Relaxed structures from a DFT study of Ca on Sb's site in Sb2S3 (Pnma)

They can include metastable forms and reference structures, such as a clean host or a free molecule. Learned potentials proposed many of the starting structures, and made any amorphous part.

A periodic cell (CaS36Sb23, net moment 1 μB), relaxed in HSE06:
60
Lattice="0 0 -11.2231 0 -11.4668 0 -11.522 0 0" pbc="T T T"
Sb -5.777 -6.982 -10.477
Sb -9.692 -6.918 -10.315
Sb -1.875 -6.934 -10.319
S -5.769 -1.452 -10.153
S -9.597 -1.423 -10.18
S -1.944 -1.425 -10.181
S -5.777 -9.232 -9.562
S -9.636 -9.188 -9.435
S -1.917 -9.201 -9.431
Sb -7.692 -2.521 -8.903
Sb -3.843 -2.524 -8.906
Sb -0.006 -2.462 -8.947
S -7.685 -6.294 -8.701
S -3.865 -6.301 -8.704
S -0.025 -6.282 -8.698
S -7.689 -0.551 -7.366
S -3.827 -0.555 -7.366
S -11.519 -0.501 -7.357
Ca -0.013 -8.732 -7.24
Sb -7.657 -8.253 -7.07
Sb -3.888 -8.259 -7.064
S -9.604 -3.428 -6.618
S -5.753 -3.426 -6.641
S -1.891 -3.429 -6.617
S -9.504 -7.27 -5.874
S -2.043 -7.266 -5.875
S -5.77 -7.11 -5.866
Sb -5.761 -1.198 -5.654
Sb -9.578 -1.203 -5.607
Sb -1.942 -1.205 -5.61
Sb -11.49 -4.566 -4.903
Sb -7.663 -4.562 -4.882
Sb -3.797 -4.566 -4.878
S -0.005 -10.016 -4.615
S -3.877 -10.054 -4.514
S -7.668 -10.047 -4.516
S -11.508 -2.332 -3.899
S -7.666 -2.303 -3.909
S -3.83 -2.305 -3.909
Sb -9.59 -8.888 -3.396
Sb -1.944 -8.896 -3.401
Sb -5.772 -8.951 -3.217
S -9.574 -5.178 -3.151
S -1.901 -5.178 -3.151
S -5.737 -5.177 -3.141
S -9.639 -10.881 -1.808
S -1.918 -10.885 -1.804
S -5.781 -10.958 -1.736
Sb -9.562 -3.198 -1.627
Sb -5.726 -3.224 -1.591
Sb -1.895 -3.196 -1.627
S -7.701 -8.041 -1.024
S -3.85 -8.038 -1.009
S -0.021 -7.977 -0.982
S -7.648 -4.281 -0.351
S -11.487 -4.239 -0.369
S -3.797 -4.281 -0.349
Sb -0.03 -10.267 -0.119
Sb -7.716 -10.28 -0.035
Sb -3.868 -10.283 -0.022

A periodic cell (CaS36Sb23, charge -1), relaxed in HSE06:
60
Lattice="0 0 -11.2231 0 -11.4668 0 -11.522 0 0" pbc="T T T"
Sb -5.755 -6.953 -10.486
Sb -9.677 -6.888 -10.35
Sb -1.839 -6.887 -10.357
S -9.603 -1.435 -10.168
S -1.948 -1.435 -10.169
S -5.774 -1.459 -10.139
S -5.77 -9.214 -9.581
S -9.633 -9.158 -9.44
S -1.902 -9.16 -9.444
Sb -7.696 -2.534 -8.895
Sb -3.849 -2.536 -8.9
Sb -0.011 -2.485 -8.941
S -7.656 -6.272 -8.714
S -3.874 -6.272 -8.724
S -0.006 -6.242 -8.734
S -7.695 -0.558 -7.363
S -3.832 -0.561 -7.364
S -0.002 -0.515 -7.359
Ca 0.001 -8.636 -7.241
Sb -7.641 -8.199 -7.085
Sb -3.879 -8.2 -7.087
S -9.608 -3.431 -6.61
S -5.758 -3.426 -6.634
S -1.897 -3.432 -6.608
S -9.471 -7.246 -5.85
S -2.046 -7.24 -5.857
S -5.754 -7.106 -5.839
Sb -9.583 -1.197 -5.606
Sb -5.763 -1.197 -5.642
Sb -1.941 -1.197 -5.611
Sb -11.494 -4.567 -4.896
Sb -7.67 -4.571 -4.874
Sb -3.801 -4.572 -4.87
S -0.014 -10.012 -4.639
S -7.681 -10.065 -4.514
S -3.88 -10.062 -4.516
S -11.515 -2.327 -3.899
S -7.674 -2.301 -3.91
S -3.837 -2.302 -3.909
Sb -9.6 -8.916 -3.374
Sb -1.962 -8.918 -3.382
Sb -5.787 -8.967 -3.199
S -9.582 -5.168 -3.138
S -5.745 -5.17 -3.126
S -1.908 -5.168 -3.138
S -9.646 -10.913 -1.801
S -1.901 -10.911 -1.795
S -5.774 -10.984 -1.732
Sb -9.569 -3.18 -1.616
Sb -5.738 -3.206 -1.586
Sb -1.906 -3.178 -1.618
S -7.695 -8.068 -1.053
S -3.849 -8.063 -1.049
S -0.005 -7.99 -0.983
S -11.498 -4.225 -0.365
S -7.659 -4.269 -0.347
S -3.812 -4.267 -0.346
Sb -0.017 -10.258 -0.101
Sb -7.702 -10.274 -0.041
Sb -3.851 -10.27 -0.034

A periodic cell (CaS36Sb23, charge +1), relaxed in DD-RSH-CAM:
60
Lattice="0 0 -11.2231 0 -11.4668 0 -11.522 0 0" pbc="T T T"
Sb -3.886 -10.266 -11.194
Sb -9.468 -7.08 -10.485
Sb -5.779 -6.896 -10.5
Sb -1.969 -6.937 -10.327
S -9.606 -1.426 -10.166
S -5.789 -1.431 -10.158
S -1.947 -1.406 -10.171
S -5.719 -9.179 -9.568
S -9.649 -9.257 -9.439
S -1.929 -9.217 -9.439
Sb -7.695 -2.508 -8.877
Sb -3.853 -2.47 -8.874
Sb -0.028 -2.447 -8.915
S -7.628 -6.342 -8.753
S -3.943 -6.242 -8.795
S -0.693 -6.299 -8.061
Ca -11.416 -8.939 -7.262
Sb -3.873 -8.267 -7.339
S -7.694 -0.54 -7.339
S -3.852 -0.5 -7.335
S -0.002 -0.486 -7.317
Sb -7.593 -8.311 -7.101
S -9.608 -3.414 -6.596
S -5.755 -3.41 -6.606
S -1.919 -3.363 -6.593
S -1.749 -7.032 -6.428
S -9.451 -7.334 -5.91
S -5.686 -7.136 -5.948
Sb -5.786 -1.168 -5.627
Sb -1.951 -1.161 -5.554
Sb -9.582 -1.204 -5.549
Sb -11.517 -4.534 -4.868
Sb -7.701 -4.55 -4.868
Sb -3.848 -4.502 -4.864
S -11.51 -9.971 -4.58
S -7.611 -10.043 -4.587
S -3.805 -9.86 -4.561
S -7.689 -2.298 -3.875
S -3.841 -2.274 -3.855
S -0.005 -2.296 -3.872
Sb -9.568 -8.811 -3.53
Sb -5.731 -8.833 -3.419
Sb -1.862 -8.895 -3.098
S -9.608 -5.188 -3.135
S -5.752 -5.172 -3.137
S -1.907 -5.209 -3.141
S -9.558 -10.905 -1.854
S -1.906 -10.96 -1.804
S -5.799 -10.802 -1.775
Sb -1.895 -3.257 -1.567
Sb -9.596 -3.228 -1.556
Sb -5.747 -3.233 -1.563
S -11.512 -8.071 -1.051
S -3.742 -8.029 -0.992
S -7.81 -7.987 -0.905
S -11.501 -4.298 -0.28
S -7.673 -4.314 -0.308
S -3.821 -4.307 -0.312
Sb -11.469 -10.34 -0.157
Sb -7.72 -10.379 -0.131

A periodic cell (CaS36Sb23, net moment 1 μB), relaxed in DD-RSH-CAM:
60
Lattice="0 0 -11.2231 0 -11.4668 0 -11.522 0 0" pbc="T T T"
Sb -5.777 -6.98 -10.478
Sb -9.692 -6.915 -10.318
Sb -1.876 -6.931 -10.322
S -5.77 -1.451 -10.156
S -9.597 -1.421 -10.183
S -1.946 -1.423 -10.184
S -5.777 -9.233 -9.559
S -9.637 -9.188 -9.434
S -1.916 -9.202 -9.431
Sb -7.693 -2.525 -8.904
Sb -3.844 -2.528 -8.907
Sb -0.007 -2.465 -8.949
S -7.686 -6.291 -8.698
S -3.865 -6.298 -8.702
S -0.026 -6.282 -8.697
S -3.827 -0.553 -7.368
S -11.519 -0.498 -7.359
S -7.689 -0.549 -7.368
Ca -0.013 -8.731 -7.241
Sb -7.658 -8.254 -7.069
Sb -3.886 -8.261 -7.063
S -9.604 -3.429 -6.619
S -5.753 -3.427 -6.642
S -1.89 -3.43 -6.618
S -9.507 -7.269 -5.869
S -2.039 -7.265 -5.871
S -5.77 -7.109 -5.861
Sb -5.761 -1.196 -5.653
Sb -9.579 -1.2 -5.607
Sb -1.942 -1.202 -5.609
Sb -11.49 -4.568 -4.904
Sb -7.663 -4.564 -4.883
Sb -3.797 -4.567 -4.88
S -0.005 -10.019 -4.62
S -3.878 -10.056 -4.517
S -7.668 -10.049 -4.52
S -11.508 -2.329 -3.898
S -7.666 -2.3 -3.907
S -3.83 -2.303 -3.908
Sb -9.591 -8.887 -3.398
Sb -1.944 -8.895 -3.403
Sb -5.773 -8.949 -3.216
S -9.574 -5.179 -3.149
S -5.737 -5.178 -3.139
S -1.9 -5.18 -3.15
S -9.639 -10.884 -1.808
S -1.918 -10.888 -1.804
S -5.782 -10.962 -1.737
Sb -9.561 -3.194 -1.626
Sb -5.725 -3.221 -1.59
Sb -1.894 -3.192 -1.627
S -7.702 -8.041 -1.025
S -3.851 -8.038 -1.01
S -0.021 -7.976 -0.982
S -11.485 -4.238 -0.366
S -7.646 -4.283 -0.348
S -3.794 -4.282 -0.345
Sb -0.031 -10.268 -0.115
Sb -7.715 -10.283 -0.033
Sb -3.868 -10.287 -0.021

A periodic cell (CaS36Sb23, charge -1), relaxed in DD-RSH-CAM:
60
Lattice="0 0 -11.2231 0 -11.4668 0 -11.522 0 0" pbc="T T T"
Sb -5.755 -6.951 -10.487
Sb -9.676 -6.886 -10.352
Sb -1.839 -6.886 -10.359
S -9.604 -1.433 -10.172
S -1.95 -1.433 -10.173
S -5.775 -1.458 -10.143
S -5.77 -9.215 -9.579
S -9.634 -9.16 -9.439
S -1.901 -9.162 -9.443
Sb -7.697 -2.538 -8.897
Sb -3.85 -2.539 -8.901
Sb -0.012 -2.487 -8.944
S -7.657 -6.269 -8.712
S -3.873 -6.269 -8.722
S -0.007 -6.243 -8.731
S -7.696 -0.556 -7.365
S -3.832 -0.56 -7.366
S -0.002 -0.512 -7.362
Ca 0.001 -8.638 -7.242
Sb -7.641 -8.202 -7.084
Sb -3.877 -8.203 -7.086
S -9.609 -3.433 -6.611
S -5.758 -3.428 -6.635
S -1.897 -3.434 -6.61
S -2.042 -7.24 -5.854
S -9.475 -7.246 -5.848
S -5.753 -7.106 -5.835
Sb -9.584 -1.194 -5.605
Sb -5.763 -1.195 -5.642
Sb -1.941 -1.194 -5.61
Sb -11.494 -4.569 -4.897
Sb -7.67 -4.572 -4.875
Sb -3.801 -4.573 -4.871
S -0.014 -10.014 -4.645
S -7.68 -10.066 -4.518
S -3.881 -10.063 -4.52
S -11.516 -2.325 -3.898
S -7.674 -2.298 -3.908
S -3.837 -2.3 -3.908
Sb -9.601 -8.913 -3.377
Sb -1.961 -8.916 -3.385
Sb -5.788 -8.964 -3.199
S -9.582 -5.169 -3.136
S -5.745 -5.172 -3.123
S -1.907 -5.17 -3.137
S -9.646 -10.915 -1.802
S -1.901 -10.913 -1.796
S -5.774 -10.987 -1.733
Sb -9.568 -3.177 -1.615
Sb -5.737 -3.204 -1.584
Sb -1.905 -3.175 -1.616
S -7.696 -8.066 -1.052
S -3.849 -8.061 -1.048
S -0.005 -7.987 -0.983
S -11.497 -4.227 -0.361
S -7.658 -4.272 -0.343
S -3.81 -4.269 -0.341
Sb -0.017 -10.259 -0.097
Sb -7.702 -10.278 -0.039
Sb -3.851 -10.273 -0.032
